| compound | symmetry | system | theory | remark | result | experimental value |
|---|---|---|---|---|---|---|
| Si2CN4 | Aea2 | - | GFN1-xTB (tight binding) | doubtful | orientationally averaged effective hole mass (harmonic average) 2.676 m0 | - |
| tetragonal Zn₅SeTe₄ | I4̄m2 | - | Stillinger-Weber (force field) | - | wavenumber of the lowest-lying optical phonon at the Brillouin zone centre (negative if imaginary) 46.89 cm-1 | - |
| orthorhombic InAuAgBa₂ | Pmmm | - | DFT (r2SCAN) | - | cell parameter a 4.828 Å; b-axis lattice constant 6.550 Å; lattice constant c 9.883 Å; mass per unit volume 7.378 g/cc; mean nearest-neighbor separation 3.157 Å | - |
| orthorhombic Mn₂B (dimanganese boride) | Fddd | +3% (100) biaxial strain, out-of-plane dimension fixed | DFT (PBEsol) | - | theoretical VBM–CBM gap 0.00 eV | unstrained Mn2B (phase not stated): band gap = 0 eV (a metal, no gap) |
| rhombohedral Mo₂V₃Al₂ | R3̄m | - | hybrid DFT (HSE06) | - | theoretical VBM–CBM gap 0.00 eV | - |
| rhombohedral GeBi₂Se₄ | R3̄m | (0001) in-plane biaxial strain of +1.6% | PET-OMat-S (machine-learned potential) | - | V/N 26.7 A^3/atom | - |
| tetragonal Ga₂Hg₂Sr | P4/nmm | (110) in-plane biaxial strain of +1% | BEEF-vdW | doubtful | DOS near EF (about ±0.2 eV) 0.359 states/eV per atom | - |
| HfNi6Zn | P-6m2 | - | hybrid DFT (HSE06) | - | DOS near EF (about ±0.2 eV) 0.239 states/eV per atom; degree of spin polarisation around EF -8.73 %; highest spin moment of any atom 0.373 Bohr magnetons | - |
| monoclinic Au₂PtLa | C2/c | - | DFT (r2SCAN) | - | smallest first-neighbour distance of platinum 2.744 Å; longest center-to-vertex distance in the Pt coordination polyhedron 3.120 Å | - |
| Hf2Zr2Al3 | P6/mmm | +2% biaxial strain in the (0001) plane, other dimensions held | N12-SX | - | DOS near EF (about ±0.2 eV) 0.289 states/eV per atom | - |
| monoclinic Ge₅H₁₀N₂Te₂ | C2/c | under 6 GPa | hybrid DFT (HSE06) | - | theoretical VBM–CBM gap 2.61 eV | - |
| AlIn5Sb6 | P31m | - | DFT (r2SCAN) | - | V/N 34.2 A^3/atom | - |
| monoclinic HoNaO₂ | C2/m | P2/m-type order, 50% pairs of dissimilar atoms | PET-OMat-S (machine-learned potential) | - | E − E(R3̄m ordering) -0.622 meV per atom | - |
| P | Pm-3m | - | r2SCAN+rVV10 | - | spectral reflectance at 589 nm 84.39 %; 589 nm refractive index 1.140; optical constant k at λ = 589 nm 4.964; 193 nm refractive index 1.829; optical constant k at λ = 193 nm 2.449 | P (white, I-43m): refractive index = 2.144 (at 589 nm, 298 K) |
| tetragonal FePd₂Co₂ | I4mm | - | DFT (PBEsol) | - | bulk modulus K 212 GPa | - |
| HfFeSb | P63mc | - | r2SCAN+SOC | - | net magnetic moment μ 0.42 μB/atom | - |
| monoclinic Bi₂SbS₂ | C2/m | (001) in-plane biaxial strain of +1.5% | DFT (PBEsol) | - | V/N 27.2 A^3/atom | - |
| hexagonal NiAgCo₄ | P6̄m2 | - | DFT (r2SCAN) | - | DOS near EF (about ±0.2 eV) 0.539 states/eV per atom; degree of spin polarisation around EF -50.86 %; G_Hill 76.30 GPa; Young's modulus E in the Hill approximation 201.3 GPa; elastic constant C11 339.4 GPa; elastic constant C12 154.0 GPa | - |
| tetragonal Bi₂Ba₄Se | I4/mmm | - | DFT (PBEsol) | - | V/N 45.4 A^3/atom | - |
| rock-salt cadmium telluride | Fm3̄m | +1.5% (111) biaxial strain, out-of-plane dimension fixed | DFT (PBEsol) | - | DOS near EF (about ±0.2 eV) 0.475 states/eV per atom; Fermi-surface average of vF 5.784 10⁵ m/s; strain energy per atom 4.079 meV per atom; avg. in-plane stress (+ = tension) 1.743 GPa | - |
| rhombohedral Ru₃VNbSi₂ | R3m | - | mBEEF | - | theoretical VBM–CBM gap 0.21 eV | - |
| monoclinic C₂H₈BrN | C2/m | - | rVV10 | - | orientationally averaged effective hole mass (harmonic average) 1.985 m0 | - |
| A15 SnV₃ | - | (111) in-plane biaxial strain of -0.5% | DFT (r2SCAN) | - | cell parameter a 4.932 Å; mass per unit volume 7.516 g/cc; mean nearest-neighbor separation 2.539 Å; smallest first-neighbour distance of vanadium 2.466 Å; longest center-to-vertex distance in the V coordination polyhedron 3.053 Å; strain along the (111) plane normal 0.824 % | unstrained SnV3 (Pm-3n): a = 4.96 Å (X-ray diffraction) |
| rhombohedral Zn₂Cd₃SSe₄ | R3m | - | DFT (PBEsol) | - | formation energy per atom -0.59 eV/atom | - |
| GeCl3F3Si | C2/m | at 4 GPa | r2SCAN+D3(BJ) | - | V/N 18.8 A^3/atom | - |
| BeCd4S5 | I-4 | +2.25% biaxial strain in the (001) plane, other dimensions held | DFT (r2SCAN) | - | electron effective mass m* 0.18 m0 | - |
| NbCoNiCu | Pmmm | - | SevenNet-0 (machine-learned potential) | doubtful: it relaxed to a cell whose proportions differ from the given one's by over 8%; without LO-TO splitting | top zone-centre optical mode 217 cm-1 | - |
| matlockite-type gadolinium oxychloride | - | - | DFT (LDA) | - | net magnetic moment μ 2.33 μB/atom | - |
| tetragonal GeS₂ (germanium(IV) sulfide) | I4̄2d | +2% (100) biaxial strain, out-of-plane dimension fixed | MACE-MPA-0 (machine-learned potential) | - | strain energy per atom 3.860 meV per atom; avg. in-plane stress (+ = tension) 1.173 GPa | - |
| hexagonal BaNiO₃ (barium nickelate) | P6₃mc | - | DSH | - | theoretical VBM–CBM gap 3.97 eV | - |
| tetragonal NiPd₂CoFe₄ | I4/mmm | (001) in-plane biaxial strain of +2.4% | hybrid DFT (HSE06) | - | net magnetic moment μ 2.00 μB/atom | - |
| tetragonal WGe₂ (tungsten digermanide) | I4/mmm | - | PET-OMat-S (machine-learned potential) | - | formation energy per atom 0.07 eV/atom | - |